First-principles data

[LDA] spinel cadmium aluminate: E_form = -2.96 eV per atom; vs measured: formation enthalpy -1917 kJ/mol (298 K, Kubaschewski's thermochemical tables)
[rev-vdW-DF2] alpha-lead(II) oxide in P4/nmm, ultrathin sheet, 3 layers (remark: doubtful): harmonic average of the effective mass of holes over crystal directions = 4.913 m0
[PBE] W₂MoSi₆(100) in C2/m, 11.8 Å film: electron work function = 4.75 eV
[PBE] LuScGaAlO₆ in R3 (remark: doubtful): a = 5.240 Å, unit cell dimension c = 13.67 Å, mean Lu–neighbor distance (6 nearest neighbors) = 2.253 Å